Calculated properties

With r2SCAN, we obtain for Ag3 As1 Se4 (#215) a unit-cell edge length a of 5.938 angstrom, a density ρ of 5.666 g/cm³ and an average nearest-neighbour interatomic distance of 2.485 angstrom.
With r2SCAN, we obtain for Al1 N4 Sc3 (#65) a unit-cell edge length a of 6.216 angstrom, a lattice parameter b of 8.851 angstrom, a c-axis lattice parameter of 3.117 angstrom, a density ρ of 4.219 g/cm³ and an average nearest-neighbour interatomic distance of 2.178 angstrom.
With r2SCAN, we obtain for Mg3 Sc1 Y2 (#123) a unit-cell edge length a of 3.743 angstrom, a c-axis lattice parameter of 11.25 angstrom, a density ρ of 3.116 g/cm³ and an average nearest-neighbour interatomic distance of 3.215 angstrom.
With r2SCAN, we obtain for Be2 Cd1 Se5 Zn2 (#160) a unit-cell edge length a of 3.916 angstrom, a c-axis lattice parameter of 48.77 angstrom, a density ρ of 5.046 g/cm³ and an average nearest-neighbour interatomic distance of 2.341 angstrom.
With r2SCAN, we obtain for eitelite Na2MgC2O6 a unit-cell edge length a of 4.924 angstrom, a c-axis lattice parameter of 16.18 angstrom, a density ρ of 2.791 g/cm³ and an average nearest-neighbour interatomic distance of 1.549 angstrom. In the lab, Na2MgC2O6 (R-3) shows a = 4.942, c = 16.406 Å (diffraction) and a density of 2.729 g/cm³ (288 K).
With r2SCAN, we obtain for Al1 Ga3 Ge4 Pt4 (#215) a unit-cell edge length a of 5.957 angstrom, a density ρ of 10.27 g/cm³, an average nearest-neighbour interatomic distance of 2.568 angstrom, a minimum first-shell distance around Al of 2.545 angstrom and a maximum first-shell Al–neighbour separation r_max of 2.545 angstrom.
Calculations on Cd2 Hg2 S5 Zn1 (#160) with r2SCAN yield a unit-cell edge length a of 4.091 angstrom, a c-axis lattice parameter of 50.58 angstrom, a density ρ of 5.788 g/cm³ and an average nearest-neighbour interatomic distance of 2.483 angstrom.
Calculations on VClBr3 (Pmn21) (at 3 GPa) with r2SCAN+D3(BJ) yield a unit-cell edge length a of 7.336 angstrom, a lattice parameter b of 6.140 angstrom, a c-axis lattice parameter of 5.956 angstrom, a density ρ of 4.037 g/cm³, an average nearest-neighbour interatomic distance of 2.212 angstrom and a minimum first-shell distance around V of 2.130 angstrom.
With r2SCAN, we obtain for alpha-Ge a unit-cell edge length a of 5.675 angstrom, a density ρ of 5.280 g/cm³, an average nearest-neighbour interatomic distance of 2.457 angstrom and a minimum pair distance r_min around Ge sites of 2.457 angstrom. In the lab, Ge (Fd-3m) shows a = 5.657 Å (diamond, 300 K) and a density of 5.35 g/cm³ (diamond type).
With r2SCAN, we obtain for Al1 In1 N2 (#26) (-0.8% isotropic strain within the (010) plane) a unit-cell edge length a of 3.268 angstrom, a lattice parameter b of 5.808 angstrom, a c-axis lattice parameter of 5.331 angstrom, a density ρ of 5.574 g/cm³, an average nearest-neighbour interatomic distance of 1.951 angstrom and a minimum first-shell distance around In of 2.128 angstrom.
Calculations on Fr2CuAgTiS4 (C222) (+2% uniaxial strain along [010]) with r2SCAN yield a unit-cell edge length a of 6.059 angstrom, a lattice parameter b of 14.52 angstrom, a c-axis lattice parameter of 5.689 angstrom, a density ρ of 5.266 g/cm³, an average nearest-neighbour interatomic distance of 2.626 angstrom and a minimum first-shell distance around S of 2.288 angstrom.
Calculations on Al1 Au2 In1 Pd2 Ti2 (#115) with r2SCAN yield a unit-cell edge length a of 4.425 angstrom, a c-axis lattice parameter of 6.719 angstrom, a density ρ of 10.66 g/cm³ and an average nearest-neighbour interatomic distance of 2.724 angstrom.
Calculations on Al1 Co1 Nb1 Ni1 (#216) (under 6 GPa pressure) with r2SCAN yield a unit-cell edge length a of 5.903 angstrom, a density ρ of 7.672 g/cm³, an average nearest-neighbour interatomic distance of 2.556 angstrom, a minimum first-shell distance around Al of 2.556 angstrom, a maximum first-shell Al–neighbour separation r_max of 2.556 angstrom and a volume strain ε_V of -2.974 %.
With r2SCAN, we obtain for V4 W1 Zr1 (#216) a unit-cell edge length a of 7.141 angstrom, a density ρ of 8.734 g/cm³, an average nearest-neighbour interatomic distance of 2.666 angstrom, a minimum first-shell distance around V of 2.519 angstrom and a maximum first-shell V–neighbour separation r_max of 2.530 angstrom.
Calculations on Hf2 S3 Se3 Sn1 (#156) with r2SCAN+D3(BJ) yield a unit-cell edge length a of 3.701 angstrom, a c-axis lattice parameter of 18.17 angstrom, a density ρ of 6.231 g/cm³, an average nearest-neighbour interatomic distance of 2.608 angstrom, a minimum first-shell distance around S of 2.543 angstrom and a maximum first-shell S–neighbour separation r_max of 2.581 angstrom.
With r2SCAN, we obtain for Be1 Cu2 Ge1 Se4 (#121) a unit-cell edge length a of 5.382 angstrom, a c-axis lattice parameter of 11.21 angstrom, a density ρ of 5.364 g/cm³ and an average nearest-neighbour interatomic distance of 2.319 angstrom.
Calculations on Ni3 Sn1 (#139) (-1% isotropic strain within the (110) plane) with r2SCAN yield a unit-cell edge length a of 3.775 angstrom, a c-axis lattice parameter of 6.990 angstrom, a density ρ of 9.833 g/cm³, an average nearest-neighbour interatomic distance of 2.572 angstrom, a minimum first-shell distance around Sn of 2.572 angstrom and a maximum first-shell Sn–neighbour separation r_max of 2.697 angstrom.
With HSE06, we obtain for Mg2NiO3 (P-3m1) a unit-cell edge length a of 2.972 angstrom, a c-axis lattice parameter of 7.221 angstrom, a density ρ of 4.669 g/cm³, an average nearest-neighbour interatomic distance of 2.091 angstrom and an average bond length from Ni to its 6 closest atoms of 2.099 angstrom.
With r2SCAN, we obtain for CaGeO3 perovskite (#62) a unit-cell edge length a of 5.286 angstrom, a lattice parameter b of 7.448 angstrom, a c-axis lattice parameter of 5.261 angstrom, a density ρ of 5.154 g/cm³, an average nearest-neighbour interatomic distance of 1.984 angstrom and a minimum first-shell distance around O of 1.897 angstrom. Experiment gives CaGeO3 (Pnma) a = 5.27 Å (single crystal, 295 K, single-crystal XRD, on the paper's own axes) and a density of 5.17 g/cm³ (perovskite).
Calculations on F6 Re1 Sr1 (#148) with r2SCAN yield a unit-cell edge length a of 6.130 angstrom, a c-axis lattice parameter of 15.12 angstrom, a density ρ of 3.927 g/cm³ and an average nearest-neighbour interatomic distance of 2.014 angstrom.
With r2SCAN+rVV10, we obtain for B1 P1 (#187) (-1% uniaxial strain parallel to [1-100]) a unit-cell edge length a of 3.180 angstrom, a c-axis lattice parameter of 7.385 angstrom, a density ρ of 2.131 g/cm³, an average nearest-neighbour interatomic distance of 1.836 angstrom, a minimum first-shell distance around P of 1.836 angstrom and a maximum first-shell P–neighbour separation r_max of 1.845 angstrom. When unstrained B1 P1 (sphalerite, F-43m) is measured, the density is 2.9 g/cm³ (low-temperature form).
Calculations on Lu1 O1 P1 Zn1 (#166) with r2SCAN yield a unit-cell edge length a of 3.821 angstrom, a c-axis lattice parameter of 29.86 angstrom, a density ρ of 7.583 g/cm³, an average nearest-neighbour interatomic distance of 2.269 angstrom, a minimum first-shell distance around P of 2.343 angstrom and a maximum first-shell P–neighbour separation r_max of 2.548 angstrom.
With HSE06+D3, we obtain for H3 I1 Si1 (#31) a unit-cell edge length a of 7.417 angstrom, a lattice parameter b of 6.305 angstrom, a c-axis lattice parameter of 4.690 angstrom, a density ρ of 2.393 g/cm³, an average nearest-neighbour interatomic distance of 1.671 angstrom and a minimum first-shell distance around H of 1.477 angstrom.
Calculations on MgLaZnIn2 (I-4m2) with r2SCAN yield a unit-cell edge length a of 4.529 angstrom, a c-axis lattice parameter of 12.06 angstrom, a density ρ of 6.148 g/cm³ and an average nearest-neighbour interatomic distance of 2.925 angstrom.
With HSE06+D3, we obtain for H4SnNCl3 (R3) (at 1.5 GPa) a unit-cell edge length a of 7.244 angstrom, a c-axis lattice parameter of 10.67 angstrom, a density ρ of 2.498 g/cm³, an average nearest-neighbour interatomic distance of 1.595 angstrom, a minimum first-shell distance around Cl of 2.198 angstrom and a maximum first-shell Cl–neighbour separation r_max of 2.198 angstrom.
Calculations on PdAg3 (Pm-3m) with r2SCAN yield a unit-cell edge length a of 4.049 angstrom, a density ρ of 10.76 g/cm³, an average nearest-neighbour interatomic distance of 2.863 angstrom and a minimum pair distance r_min around Pd sites of 2.863 angstrom.
With r2SCAN, we obtain for AgMnO2 (C2/m) (-2% biaxial strain in the (100) plane) (remark: not the ground state) a unit-cell edge length a of 5.625 angstrom, a lattice parameter b of 2.838 angstrom, a c-axis lattice parameter of 6.220 angstrom, a density ρ of 6.575 g/cm³, an average nearest-neighbour interatomic distance of 1.959 angstrom and a minimum first-shell distance around O of 1.917 angstrom.
Calculations on Ge7 Si4 Sn1 (#1) (+1.6% isotropic strain within the (001) plane) with r2SCAN yield a unit-cell edge length a of 7.047 angstrom, a lattice parameter b of 7.048 angstrom, a c-axis lattice parameter of 6.915 angstrom, a density ρ of 4.390 g/cm³, an average nearest-neighbour interatomic distance of 2.433 angstrom and a minimum first-shell distance around Sn of 2.595 angstrom.
Calculations on Sn2S3 (C2/m) with rVV10 yield a unit-cell edge length a of 6.819 angstrom, a lattice parameter b of 3.949 angstrom, a c-axis lattice parameter of 9.001 angstrom, a density ρ of 4.571 g/cm³, an average nearest-neighbour interatomic distance of 2.702 angstrom and an average bond length from S to its 3 closest atoms of 2.732 angstrom. In experiments on Sn2S3 (ottemannite, Pnma), the density is 4.87 g/cm³ (synthetic).
Calculations on orthorhombic Cd2SnO4 with r2SCAN yield a unit-cell edge length a of 5.587 angstrom, a lattice parameter b of 9.934 angstrom, a c-axis lattice parameter of 3.200 angstrom, a density ρ of 7.621 g/cm³, an average nearest-neighbour interatomic distance of 2.129 angstrom and a minimum pair distance r_min around Sn sites of 2.052 angstrom. In the lab, it shows a = 5.546, b = 9.888, c = 3.193 Å (diffraction, on the paper's own axes).
Calculations on BeCdGe2As4 (I-4) (-1% uniaxial strain along [001]) with HSE06 yield a unit-cell edge length a of 5.677 angstrom, a c-axis lattice parameter of 11.09 angstrom, a density ρ of 5.262 g/cm³, an average nearest-neighbour interatomic distance of 2.370 angstrom, a minimum first-shell distance around Ge of 2.427 angstrom and a maximum first-shell Ge–neighbour separation r_max of 2.464 angstrom.
Calculations on Ba1 Ga2 Mg1 Zn1 (#119) with r2SCAN yield a unit-cell edge length a of 4.579 angstrom, a c-axis lattice parameter of 11.31 angstrom, a density ρ of 5.131 g/cm³, an average nearest-neighbour interatomic distance of 2.847 angstrom, a minimum first-shell distance around Ga of 2.624 angstrom and a maximum first-shell Ga–neighbour separation r_max of 2.746 angstrom.